Computed values

NO2SrV (P4mm) by HSE06, on the structure from r2SCAN -> electronic permittivity in HSE06 5.18
MoO3·H2O (Cmc21) by HSE06, on the structure from r2SCAN+rVV10 -> electronic permittivity in HSE06 3.74
CdS4SiSn (I-4) by HSE06, on the structure from r2SCAN+rVV10 -> electronic permittivity in HSE06 7.64
Na3PO4 (Pmn21) by HSE06, on the structure from r2SCAN+rVV10 -> electronic permittivity in HSE06 2.12
F5RbTi (C2/m) by HSE06, on the structure from r2SCAN -> electronic permittivity in HSE06 2.22
KMgPO4 (Pna21) by HSE06, on the structure from r2SCAN+rVV10 -> electronic permittivity in HSE06 2.27
CFN2Sc (Pmmm) by HSE06, on the structure from r2SCAN -> electronic permittivity in HSE06 3.34
BeTe4Zn3 (I-42m) by HSE06, on the structure from r2SCAN+rVV10 -> electronic permittivity in HSE06 7.23
B2CsO6Ta (Pmn21) by HSE06, on the structure from r2SCAN -> electronic permittivity in HSE06 3.07
COSc2 (R-3m) by HSE06, on the structure from r2SCAN -> electronic permittivity in HSE06 6.28
cubic AlF6K2Li by HSE06, on the structure from r2SCAN+rVV10 -> electronic permittivity in HSE06 2.01
LiSb(CO3)2 (R-3) by HSE06, on the structure from r2SCAN -> electronic permittivity in HSE06 3.74
AsB2NaO6 (P-31c) by HSE06, on the structure from r2SCAN -> electronic permittivity in HSE06 2.86
As3Lu2O12Rb3 (C2) by HSE06, on the structure from r2SCAN -> electronic permittivity in HSE06 2.91
sodium tantalate (R-3) by HSE06, on the structure from r2SCAN -> electronic permittivity in HSE06 3.35
rubidium lutetium double phosphate (P-3) by HSE06, on the structure from r2SCAN -> electronic permittivity in HSE06 2.60
zinc squarate (I-4) by HSE06, on the structure from r2SCAN -> electronic permittivity in HSE06 3.12
K2Zn(CO3)2 (R-3m) by HSE06, on the structure from r2SCAN -> electronic permittivity in HSE06 2.61
B2Na2O6Zr (R-3) by HSE06, on the structure from r2SCAN -> electronic permittivity in HSE06 2.91
sodium orthoborate (Cmc21) by HSE06, on the structure from r2SCAN -> electronic permittivity in HSE06 2.28
elpasolite dipotassium sodium hexafluoroaluminate by HSE06, on the structure from r2SCAN+rVV10 -> electronic permittivity in HSE06 1.92
Ruddlesden-Popper Sr2TiO4 (I4/mmm) by HSE06, on the structure from r2SCAN -> electronic permittivity in HSE06 4.21 [measured: electronic permittivity = 4.5 (powder, infrared reflectivity fit)]
cesium hexafluorotantalate (R-3) by HSE06, on the structure from r2SCAN+rVV10 -> electronic permittivity in HSE06 2.16
GeO7P2Zn (P3) by HSE06, on the structure from r2SCAN -> electronic permittivity in HSE06 2.48
Ca4Ge3O14Si2 (P321) by HSE06, on the structure from r2SCAN -> electronic permittivity in HSE06 2.96
F4GaHg (P-1) by HSE06, on the structure from r2SCAN -> electronic permittivity in HSE06 2.73
B3Ca4KO9 (Ama2) by HSE06, on the structure from r2SCAN -> electronic permittivity in HSE06 2.88
orthorhombic Ba2SiO4 (Pnma) by HSE06, on the structure from r2SCAN -> electronic permittivity in HSE06 3.22
Li2N2Pt (P-3m1) by HSE06, on the structure from r2SCAN+rVV10 -> electronic permittivity in HSE06 8.75
ilmenite NaSbO3 (R-3) by HSE06, on the structure from r2SCAN -> electronic permittivity in HSE06 3.01
B3 beryllium selenide by HSE06, on the structure from r2SCAN -> electronic permittivity in HSE06 5.57 [measured: electronic permittivity = 6.1]
α-calcium pentafluoroaluminate (C2/c) by HSE06, on the structure from r2SCAN -> electronic permittivity in HSE06 1.91